Calculated properties

Within PBEsol, ScZrV2Sb2 (I4mm, #107) is found to have a compression modulus of 126 GPa.
AlSbSe3 (C2/m) was studied in r²SCAN+D3(BJ), where its compression modulus equals 21 GPa.
InCoF6 (R-3, #148) was studied in PBEsol, where its compression modulus equals 24 GPa.
LuGeBi (Cmcm, #63) was studied in PBEsol, where its compression modulus equals 71 GPa.
LiInTe2 (P-3m1) was studied in PBEsol, where its compression modulus equals 36 GPa.
Within r²SCAN, WC-type NbN (at 5 GPa) is found to have a compression modulus of 353 GPa. Experimentally, NbN (hexagonal epsilon, P63/mmc) at ambient pressure has a bulk modulus of 373 GPa (ceramic, 300 K, ultrasonic measurements).
Within MACE-MPA-0 (machine-learned potential), In4AlAs3Sb2 (R3m, #160) is found to have a compression modulus of 47 GPa.
HgGeF6 (R-3) was studied in PBEsol+D3, where its compression modulus equals 42 GPa.